Computed values

When Sc<sub>2</sub>S<sub>3</sub> (R-3, #148) (compare: structure) is calculated with LDA, the theoretical band gap in LDA is 1.18 eV. Experimentally, Sc2S3 (Fddd) has a band gap of 2.53 eV (powder, diffuse reflection spectroscopy).
When Cs2Cu3SbF11 (Cm) is calculated with r2SCAN+U, the magnetic moment is 0.00 μB per atom.
We ran r2SCAN+rVV10 on SnMo2O5 (P21/c) and found that its formation energy is -1.97 eV per atom.
We ran PBEsol+DMFT at 600 K with U = 7 eV and a fixed double counting on Ni4Pd11In (I4/mmm) (u: 7.0, double counting: fixed, kelvin: 600) and found that its magnetic ions' share of the states at the poorer edge of the gap by DMFT, taken as 0 if there is no gap or a wide band sets it is 0.00 %.
We ran r2SCAN on Hf<sub>2</sub>Co<sub>3</sub>IrIn<sub>2</sub> (Pn-3m, #224) and found that its magnetic moment is 0.00 μB per atom.
When ZrSi<sub>3</sub> (Cmcm, #63) is calculated with r2SCAN, the volume is 17.4 Å³ per atom.
We ran r2SCAN on a (001) slab of TaRhCu (I4mm, #107) and found that its surface energy is 2.34 J/m².
We ran r2SCAN on TiSi3 (P-1) and found that its magnetic moment is 0.00 μB per atom.
We ran r2SCAN+rVV10 on ordered In<sub>0.5</sub>Al<sub>0.5</sub>Te (R3m, #160) and found that its formation energy is -0.43 eV per atom.
When CaB<sub>2</sub>TeO<sub>6</sub> (Cc, #9) is calculated with r2SCAN, the volume is 11.6 Å³ per atom.
We ran r2SCAN on a (010) slab of CaNb<sub>3</sub>O<sub>8</sub> (Cm, #8) and found that its surface energy is 0.75 J/m².
When Mn<sub>2</sub>RhPt (I4/mmm, #139) is calculated with r2SCAN, the magnetic moment is 0.00 μB per atom.
We ran r2SCAN+rVV10 on SiS2 (P42/nmc) and found that its formation energy is -0.70 eV per atom. When SiS2 (Ibam) is measured, the formation enthalpy is -250 kJ/mol (298 K, thermochemical tables).
When Ba<sub>3</sub>PdSe<sub>4</sub> (Pmmm, #47) is calculated with r2SCAN+rVV10, the density is 5.48 g/cm³, the energy above competing phases is 64 meV/atom, the cohesive energy is 4.57 eV/atom and the states at Fermi level is 0.33 per eV per atom.
We ran r2SCAN on HfWO<sub>5</sub> (P-1, #2) and found that its density is 8.09 g/cm³, its energy above competing phases is 18 meV/atom and its cohesive energy is 7.01 eV/atom.
We ran r2SCAN on Co<sub>2</sub>SiO<sub>4</sub> (Fddd, #70) and found that its formation energy is -1.86 eV per atom. Experimentally, Co2SiO4 (orthorhombic, Pnma) has a formation enthalpy of -1411 kJ/mol, or -2.089 eV/atom.